compound  space group  system  theory  remark  result  measured
CoCu  Cmmm, No. 65  -  WC  -  mean density of states in a window of roughly ±0.2 eV centred on EF 0.965 states/eV per atom; Fermi-surface average of vF 3.361 10⁵ m/s; spin polarisation of the electronic states near the Fermi level -66.64 %; maximum local spin moment 1.682 Bohr magnetons  -
Pb2BiNbO6  Amm2, No. 38  +2% [001] uniaxial strain  PBE  doubtful: the k-points may have missed a band edge, or a crossing of bands  CBM effective mass 0.60 mₑ  -
K3Bi (potassium bismuthide)  Fm-3m, No. 225  2 GPa  GW (G0W0 from PBE)  -  calculated smallest valence-to-conduction band gap at the same k-point 1.323 eV  -
ordered GaP0.25As0.5Sb0.25  P3m1, No. 156  -  r2SCAN  without LO-TO splitting  highest Γ-point phonon frequency 353 1/cm  -
SnPtS4  C2/m, No. 12  +3% [001] uniaxial strain  PBE+D3(BJ)  -  maximum distance from Sn to its first-shell neighbors 2.606 Å; mean strain normal to the load axis -1.158 %  -
ordered Cd0.5Zn0.5SnO3  R3, No. 146  [0001]–[11-20] shear strain: +3.6%  MACE-MPA-0 (machine-learned potential)  -  total energy per atom referenced to zero strain 0.943 meV atom⁻¹; tangential stress 0.677 GPa  -
YSc  P-6m2, No. 187  +1.5% [0001] uniaxial strain  PBEsol  -  cell volume per atom 28 Å³ per atom  -
InAg7Se4  C2/m, No. 12  -  LDA  -  cell volume per atom 21 Å³ per atom  -
HfGeO4 (hafnium germanate)  P-4m2, No. 115  -  HSE06  -  calculated smallest valence-to-conduction band gap at the same k-point 2.817 eV  -
AuAgSn2  P-6m2  on the lattice of AuCuSn2  PBE  -  mean density of states in a window of roughly ±0.2 eV centred on EF 0.345 states/eV per atom  -
rhombohedral molybdenum disulfide  -  (0001) plane strained biaxially by -3%  PBE+D3(BJ)  without LO-TO splitting  highest Γ-point phonon frequency 475 1/cm  unstrained MoS2 (P63/mmc): highest zone-centre phonon 470 cm⁻¹ (300 K, infrared reflectivity)
ordered HgS0.5Se0.5  P3m1, No. 156  -  MACE-MPA-0 (machine-learned potential)  -  cell volume per atom 29 Å³ per atom  -